Computed values

We ran r2SCAN on orthorhombic niobium phosphide (space group Pnma) (on the lattice of WP) and found that its electronic DOS in a window of about ±0.2 eV centered on the Fermi energy is 0.326 states/eV per atom. We ran DD-RSH-CAM on MgGa2GeN4 (space group I-42m) (on the lattice of MgAl2GeN4) and found that its computed E_g is 4.34 eV. When tetragonal AlB2N3 (space group I-4m2) (at 3 GPa) is calculated with PBEsol (remark: without LO-TO splitting), the highest Γ-point phonon frequency is 1115 cm-1. We ran rSCAN on cubic titanium(IV) sulfide (space group Fd-3m) (remark: doubtful: it includes the strain energy of another functional's geometry) and found that its E_form is -1.50 eV atom⁻¹. As measured, TiS2 (P-3m1) has a formation enthalpy of -407 kJ/mol (powder, thermochemical tables of Kubaschewski et al.). We ran PBEsol+D3 on hexagonal calcium zinc oxysulfide (space group P63mc) and found that its atomic volume is 16.7 A^3/atom. We ran HSE06 on monoclinic BaSnS2 (space group P21/m) and found that its computed E_g (direct) is 1.298 eV. Experimentally, BaSnS2 (monoclinic, P21/c) has a band gap of 2.4 eV. When V2CP2 (space group C2/m) is calculated with r2SCAN+D3(BJ) (remark: without LO-TO splitting), the highest Γ-point phonon frequency is 661 cm-1. When tetragonal AgTlI2 (space group I4/mcm) (at 3 GPa) is calculated with PBEsol, the computed E_g is 0.89 eV. We ran BEEF-vdW on Ca3Pd6SnPb2 (space group Immm) and found that its electronic DOS in a window of about ±0.4 eV centered on the Fermi energy is 0.470 states/eV per atom. When tetragonal LaRuGeN (space group P4/nmm) is calculated with PBEsol, the atomic volume is 17.0 A^3/atom. We ran LDA (VWN) on monoclinic Cu2ZnSiS3Se (space group Cm) and found that its computed E_g (direct) is 0.926 eV. When tetragonal SrMgSb (space group I4/mmm) (at 4 GPa) is calculated with SevenNet-0+D3(BJ) (machine-learned potential) (remark: without LO-TO splitting), the highest Γ-point phonon frequency is 209 cm-1. We ran r2SCAN on cubic Hf4N (space group Pm-3m) and found that its electronic DOS in a window of about ±0.2 eV centered on the Fermi energy is 0.841 states/eV per atom. When Cs2GeF4Br2 (space group I4/mmm) is calculated with r2SCAN, the ω_max(Γ) of the simulation cell is 584.5 cm-1. When orthorhombic Mg3Hf3Ni5Pd (space group Cmm2) is calculated with PBEsol, the electronic DOS in a window of about ±0.4 eV centered on the Fermi energy is 0.613 states/eV per atom, the shear modulus (VRH average) is 47.04 GPa, the E_Hill is 122.8 GPa, the ω_max(Γ) of the simulation cell is 283.2 cm-1, the formation energy referenced to the P4/mmm phases of MgHfPd2 and MgHfNi2 is 2.842 meV per atom and the Voigt-Reuss-Hill Poisson ratio ν_VRH is 0.305. When Zn5S2SeTe2 (space group Cm) (-1% biaxial strain in the (001) plane) is calculated with Stillinger-Weber (force field), the atomic volume is 23.7 A^3/atom. We ran LDA on rhombohedral potassium azide (space group R-3m) (remark: without LO-TO splitting) and found that its highest Γ-point phonon frequency is 2190 cm-1. In the lab, KN3 (I4/mcm) shows a highest zone-centre phonon of 2030 cm⁻¹ (powder, IR spectroscopy). We ran r2SCAN+rVV10 on Sn2S2SeTe (space group P3m1) and found that its electronic DOS in a window of about ±0.2 eV centered on the Fermi energy is 0.209 states/eV per atom. When Pr2Mn4Si3Ge (space group Amm2) is calculated with PBEsol+SOC (remark: doubtful: the reference from which the result counts may be unsound), the formation energy referenced to the I4/mmm phases of PrMn2Si2 and PrMn2Ge2 is -3.063 meV per atom. When monoclinic SnGeSi (space group C2/m) (-1.6% biaxial strain in the (100) plane) is calculated with HSE06 (remark: without LO-TO splitting), the highest Γ-point phonon frequency is 460 cm-1. When gahnite (zinc aluminate) (-1% biaxial strain in the (001) plane) is calculated with DD-PBE0, the computed E_g (direct) is 7.221 eV. When monoclinic Mg4S2SeTe (space group C2/m) is calculated with PET-OMat-S (machine-learned potential) (remark: without LO-TO splitting), the highest Γ-point phonon frequency is 324 cm-1. We ran PBEsol on Pb3MgSe2Te2 (space group R3m) (+2% biaxial strain in the (10-10) plane, other dimensions held) and found that its lowest ω_opt(Γ) (< 0 if imaginary) is 33.65 cm-1. We ran PBEsol on orthorhombic CdZn3Se3Te (space group Pmm2) (+2.4% uniaxial strain along [010], other dimensions held) and found that its lowest ω_opt(Γ) (< 0 if imaginary) is 45.77 cm-1.